{"formula": "WTa3Si2Ge2", "sg": "Pm", "xc": "SevenNet-0 (machine-learned potential)", "remark": "doubtful: it relaxed to a cell whose proportions differ from the given one's by over 8%", "G_Hill [GPa]": 46.74, "VRH Young's modulus [GPa]": 128.9, "Poisson's ratio from the Hill-averaged bulk and shear moduli": 0.379, "v_L (polycrystal) [km s⁻¹]": 4.543, "transverse elastic wave velocity in the polycrystal [km s⁻¹]": 2.005, "Debye temperature (elastic) [K]": 264.3}
{"formula": "CoAgRu2", "sg": "P6/mmm", "xc": "MACE-MPA-0 (machine-learned potential)", "G_Hill [GPa]": 47.69, "VRH Young's modulus [GPa]": 127.6, "C11 [GPa]": 222.7, "C12 [GPa]": 110.0, "C13 [GPa]": 78.41, "C33 [GPa]": 206.1}
{"formula": "Li4CaHgSn2", "sg": "No. 166", "xc": "MACE-MPA-0 (machine-learned potential)", "G_Hill [GPa]": 18.34, "VRH Young's modulus [GPa]": 45.07, "C11 [GPa]": 65.17, "C12 [GPa]": 12.69, "C13 [GPa]": 10.74, "C33 [GPa]": 52.21}
{"formula": "Y4Sc2InBN8", "sg": "No. 6", "xc": "PET-OMat-S (machine-learned potential)", "G_Hill [GPa]": 52.47, "VRH Young's modulus [GPa]": 136.6, "Poisson's ratio from the Hill-averaged bulk and shear moduli": 0.302, "v_L (polycrystal) [km s⁻¹]": 6.070, "transverse elastic wave velocity in the polycrystal [km s⁻¹]": 3.235, "Debye temperature (elastic) [K]": 444.9}
{"formula": "rock salt CuO", "experiment": "CuO (C2/c): shear modulus = 47 GPa (polycrystal, measured elastic data extrapolated to full density), Young's modulus = 125 GPa (polycrystal, measured elastic data extrapolated to full density), Poisson's ratio = 0.31 (polycrystal, measured elastic data extrapolated to full density)", "xc": "SevenNet-l3i5 (machine-learned potential)", "G_Hill [GPa]": 36.07, "VRH Young's modulus [GPa]": 101.1, "C11 [GPa]": 190.9, "C12 [GPa]": 162.4, "C44 [GPa]": 65.88, "Poisson's ratio from the Hill-averaged bulk and shear moduli": 0.402}
{"formula": "rock salt VH", "sg": "No. 225", "xc": "MACE-MPA-0 (machine-learned potential)", "remark": "doubtful: the cell is unstable against strain in DFT", "G_Hill [GPa]": 34.12, "VRH Young's modulus [GPa]": 96.58, "C11 [GPa]": 211.8, "C12 [GPa]": 178.6, "C44 [GPa]": 55.09, "Poisson's ratio from the Hill-averaged bulk and shear moduli": 0.415}
{"formula": "ScCu2GaO4", "sg": "No. 12", "xc": "SevenNet-l3i5+D3(BJ) (machine-learned potential)", "G_Hill [GPa]": 46.05, "VRH Young's modulus [GPa]": 125.1, "Poisson's ratio from the Hill-averaged bulk and shear moduli": 0.358, "v_L (polycrystal) [km s⁻¹]": 6.239, "transverse elastic wave velocity in the polycrystal [km s⁻¹]": 2.933, "Debye temperature (elastic) [K]": 431.0}
{"formula": "GeSi3O8", "sg": "No. 71", "xc": "PBE", "G_Hill [GPa]": 174.8, "VRH Young's modulus [GPa]": 425.4}